| Compound | Space group | Case | Functional | Remark | Result | measured |
|---|---|---|---|---|---|---|
| cadmium chromium sulfide thiospinel | - | - | DFT-r2SCAN | - | formation energy -1.0 eV/atom | - |
| rubidium fluoride (RbF) | R3m | - | r2SCAN+rVV10 | - | mean atomic volume 22 Å³ per atom | RbF (Fm-3m): volume 22.43 Å³/atom (diffraction) |
| potassium copper chloride (KCuCl2) | C2/m | - | r2SCAN+rVV10 | - | formation energy -1.4 eV/atom | - |
| cesium copper oxide (CsCu3O4) | Cmmm | - | DFT-PBE | - | computed Eg 0.2 eV | - |
| Ca-Pt-Al compound Ca3Pt4Al4 | I-43m | - | DFT-r2SCAN | - | formation energy -1.0 eV/atom | - |
| lanthanum manganese cobalt boride (LaMn3Co9B6) | R3m | - | DFT-r2SCAN | - | max. atomic moment 3.20 μ_B; magnetisation μ0M 0.34 T; absolute DOS spin polarization at EF 9 %; energy by which FM order is favored over the best competing order -26 meV per magnetic atom | - |
| potassium vanadium bromide (KVBr3) | Pnma | - | r2SCAN+rVV10 | - | mass per unit volume 3.85 g cm⁻³; formation energy with respect to competing phases -3 meV/atom; cohesion energy 3.63 eV/atom | - |
| Cs-Hg compound CsHg2 | I4/mcm | - | DFT-r2SCAN | - | formation energy -0.2 eV/atom | - |
| calcium cadmium sulfide (CaCdS2) | P3m1 | - | HSEsol | - | formation energy -1.5 eV/atom | - |
| rubidium bismuth fluoride (RbBiF4) | P4/mmm | - | DFT-PBE | - | computed Eg (direct) 4.55 eV | - |
| palladium gold chloride (PdAu2Cl4) | P-1 | - | DFT-HSE06 | - | computed Eg 1.8 eV | - |
| Au2HgP2 | Cmcm | - | r2SCAN+rVV10 | - | formation energy -0.2 eV/atom | - |
| CsAs4O6F | P1 | - | rev-vdW-DF2 | - | mass per unit volume 4.10 g cm⁻³ | - |
| orthorhombic ZnGeN2 | Pna21 | - | DFT-r2SCAN | - | formation energy -0.3 eV/atom | - |
| manganese thallium arsenide (MnTlAs) | P4/nmm | - | r2SCAN+rVV10 | - | max. atomic moment 3.85 μ_B; magnetisation μ0M 0.00 T; absolute DOS spin polarization at EF 0.0 %; energy by which FM order is favored over the best competing order -346 meV per magnetic atom | - |
| nickel gallium germanide (Ni6GaGe) | P-6m2 | - | r2SCAN+rVV10 | the magnetic order is undecided | net magnetization 0.1 Bohr magnetons per atom | - |
| thorium dioxide (ThO2) | P4/nmm | - | DFT-r2SCAN | - | formation energy -4.0 eV/atom | ThO2 (Fm-3m): formation enthalpy -1227 kJ/mol (298 K) |
| PbV2O6 | C2/c | - | r2SCAN+rVV10 | - | computed Eg (direct) 2.05 eV | PbV2O6 (Pnma): band gap 2.6 eV |
| potassium manganese indium chloride (KMnIn2Cl5) | P4/mmm | - | r2SCAN+rVV10 | - | max. atomic moment 4.30 μ_B; magnetisation μ0M 0.00 T; energy by which FM order is favored over the best competing order -73 meV per magnetic atom | - |
| cesium potassium protactinium selenide (CsKPa2Se6) | Fm-3m | - | r2SCAN+rVV10 | - | formation energy -1.6 eV/atom | - |
| NbS2Cl2 | C2/m | - | r2SCAN+rVV10 | - | exfoliation energy 15.0 meV/Å^2 | - |
| cubic carbon nitride | - | NSP calculation | DFT-r2SCAN | - | bulk modulus B0 461 GPa | C3N4 (I-42m): bulk modulus 383 GPa (single crystal, single-crystal XRD on decompression) |
| strontium hafnium rhenium oxide (Sr2HfReO6) | P-62c | - | DFT-r2SCAN | - | mass per unit volume 7.91 g cm⁻³; formation energy with respect to competing phases 43 meV/atom; cohesion energy 6.42 eV/atom | - |
| europium thiosilicate (Eu2SiS4) | P21/m | - | DFT-r2SCAN | - | mean atomic volume 24 Å³ per atom | volume 23.94 Å³/atom (diffraction) |